Simulation summary

Compound	Symmetry	System	expt.	Method	Remark	V/N [Å³ per atom]
CsRbAlInO₄	P2/m	-	-	SevenNet-0 (machine-learned potential)	-	15.4
TiMoS2Te2	P3m1	-	-	r2SCAN+D3(BJ)	-	22.3
AgRhPt₂Al₄	P4mm	-	-	DFT (r2SCAN)	-	14.5
BaSrICl₃	R3m	-	-	optB88-vdW	-	35.1
SrCaNb₂N₂O₄	I4mm	-	-	hybrid DFT (HSE06)	-	14.0
Na₂TiTeO₆	R3	-1.6% biaxial strain in the (0001) plane	-	DFT (PBEsol)	-	12.2
LaFeGe3	I4mm	-1.5% biaxial strain in the (001) plane	unstrained LaFeGe3 (I4mm): volume 19.01 Å³/atom (295 K, diffraction)	hybrid DFT (HSE06)	-	18.2
Sc₂CuIn	P4/mmm	-	-	SG4	-	19.3
LaAgOS (lanthanum silver oxysulfide)	P4/nmm	-	volume 18.74 Å³/atom (diffraction)	DFT (PBEsol)	-	17.9
CH4	I-43m	at 1.5 GPa	-	rVV10	doubtful: two programs disagree under rVV10	7.4
B-tantala	C2/c	at 3 GPa	Ta2O5 (Pmmm) at ambient pressure: volume 12.73 Å³/atom (diffraction)	DFT (r2SCAN)	-	11.7
CuPt-ordered Ga2PAs	R3m	-	-	DFT (PBEsol)	-	21.4
ScTe (scandium monotelluride)	P6̄m2	-	ScTe (P63/mmc): volume 24.71 Å³/atom (293 K, diffraction)	HSE12+SOC	-	25.1
RbCs₂Bi	Fm3̄m	-	-	DFT-LDA	-	44.6
B19 TiPd	Pmma	-	TiPd (Pm-3m): volume 16.08 Å³/atom (diffraction)	DFT (PBEsol)	-	15.1
1T-Li₂NiO₂	-	-	Li2NiO2 (Immm): volume 9.39 Å³/atom (diffraction)	WC	-	8.4